ScAlTe [P4/nmm] by r²SCAN → bulk elastic modulus 60 GPa
MgAlO(BO3) [Pmc21] by a hybrid's calculation of manganese's light (HSE06 ΔSCF on r2SCAN+U's structure, scaled to measurement) → Mn²⁺ emission energy 1.44 eV
NbAg [Cmme] by r²SCAN → theoretical E_gap 0.00 eV
Cs2InAlF6 [Fm-3m] by HSEsol → net magnetization 0.00 μB/atom
V6TcRh [I4/mmm], (211) surface plane by r²SCAN → γ_surf 3.29 J/m²
Ca11Al14O32 [C2] by r²SCAN → ion-clamped dielectric constant (r²SCAN) 2.55
Ba3Si4 [Cmcm] by r²SCAN → density ρ 3.90 g/cm^3, ΔE vs. competing phases 57 meV atom⁻¹, E_coh per atom 4.00 eV/atom, density of states at the Fermi level 0.10 per eV per atom
ZnSn3O7 [P6_3] by r²SCAN → net magnetization 0.00 μB/atom
Sc2CuAs [Cmcm] by r²SCAN → bulk elastic modulus 82 GPa
NbCu2Au15In2 [C2/m], (123) surface plane by r²SCAN (remark: perhaps lowered by a distortion) → γ_surf 0.92 J/m²
ScWN3 [R3c] by G₀W₀@r2SCAN (with r2SCAN's spin-orbit coupling added) → theoretical smallest direct gap from G0W0 with spin-orbit coupling 2.23 eV, theoretical direct QP gap minus fundamental QP gap (G_0W_0, SOC included) 0.03 eV
MgGa2GeO6 [R3], start: r²SCAN by G₀W₀@r2SCAN → minimum direct band gap Eg (G0W0 on r2SCAN) 5.77 eV, lowest direct bandgap relative to the fundamental bandgap (one-shot GW from r2SCAN) 0.18 eV
Sr3Bi2Al2O3 [R32] by HSE06 with spin-orbit coupling → HSE06+SOC band gap 1.44 eV, VBM spin splitting (HSE06) 16 meV, coefficient of the k-linear term in the valence-band-edge spin splitting calculated with HSE06 0.22 eV Å, proportion of Rashba-type spin texture at the VB edge calculated with HSE06 0.00 %, HSE06 VB-edge uniaxial spin fraction 100 %, overall single-axis fraction of the VBM spin texture (HSE06) 100 %
MgInSnAs3 [Imm2] by r2SCAN+rVV10 → shear modulus of elasticity 25 GPa, E-modulus 65 GPa
MgHgZn2Se4 [I-42m] by r2SCAN+rVV10 → lowest formation energy of an AB + BA antisite defect pair -0.05 eV
K2TiCl4 [C2/c] by r2SCAN+U (remark: the magnetic order is undecided) → net magnetization 0.00 μB/atom
Zr3Pt4As4 [P-43m], helium interstitial (He_i) by r²SCAN → ΔM_tot of the cell on adding one He atom 0.00 μB
SmAu4Si2 [Cmmm], (130) surface plane by r²SCAN → γ_surf 1.05 J/m²
NbZnGaAl [I-4m2], (213) surface plane by r²SCAN → γ_surf 1.87 J/m²
CaGa2O4 [Pna21] by HSE06 → theoretical direct gap Eg^dir 4.86 eV, density ρ 4.39 g/cm^3, ΔE vs. competing phases 1 meV atom⁻¹
rock-salt CaTe [Fm-3m] by HSE06 → net magnetization 0.00 μB/atom
tetragonal bismuthyl chloride by r2SCAN+D4 → net magnetization 0.00 μB/atom
Pb2Y2Bi4O11 [P1] by r2SCAN+U → V/N 17.8 Å^3/atom
CuPN2 [I-42d], (101) surface plane by r2SCAN+rVV10 (remark: may be polar) → γ_surf 2.04 J/m²